Simulation summary

crystal & symmetry & case & measured & method & remark & result \\
\hline
V7W3Si6 & P-62m, no. 189 & - & - & r²SCAN & - & degree of current spin polarization (negative when minority-spin dominated) 0.0 % \\
Pr6O6S5 & Amm2, no. 38 & - & - & HSE06 & 4f levels left out & calculated electronic band gap 2.74 eV \\
Al-doped HfO2 (isolated dopant, Δμ(O) = −3 eV) & - & - & - & our DFT code (r2SCAN, Freysoldt) & - & adiabatic detrapping energy of the first captured electron 0.000 eV; optical trap depth of the first electron 0.000 eV; binding energy 0.000 eV \\
RbOH & Pnma, no. 62 & - & - & r²SCAN & - & net magnetization 0.00 Bohr magnetons per atom \\
B2 RuAl & Pm-3m & - & volume 13.39 Å³/atom (diffraction) & r²SCAN & - & atomic volume 13.2 Å^3/atom \\
Rh3Ag/Rh(111) surface & - & - & - & VASP (RPBE) & - & d-band center ε_d -1.60 eV; minimum site-exchange energy with the second layer 0.83 eV; η_ORR 1.18 V; HER overpotential η_HER 0.26 V; U_diss 0.53 V \\
Ba2PdAg & Fm-3m, no. 225 & (331) slab & - & r2SCAN+rVV10 & - & specific surface energy 0.65 J/m2 \\
SiO2: α-quartz with 1 C and 2 H added, in charge state +2, structure ff2d3c & - & - & - & our DFT code (PBEsol) & - & energy referenced to the starting point 0.76 eV \\
Lu3PtTeI2 & R3m, no. 160 & - & - & optB86b-vdW & - & E_form -1.20 eV/atom \\
TiN on 2.65 nm HfO2 and 0.5 nm SiO2, oxygen plane with 2 N, contact plane with 4 Pt & - & - & - & drift-diffusion with the PBEsol/HSE06 barrier & - & threshold voltage 0.510 V; channel charge Q_ch/q 2.73 10¹²/cm² \\
La2Be2SiO7 & P21, no. 4 & - & - & r²SCAN & - & E_form -3.33 eV/atom \\
WZ-BN layer (thickness d = 9 µm, doping N = 2 × 10¹⁵ cm⁻³) & - & - & - & VASP (PBE) & an upper limit & base-10 logarithm of the tunnel current density at breakdown -20 A/cm² \\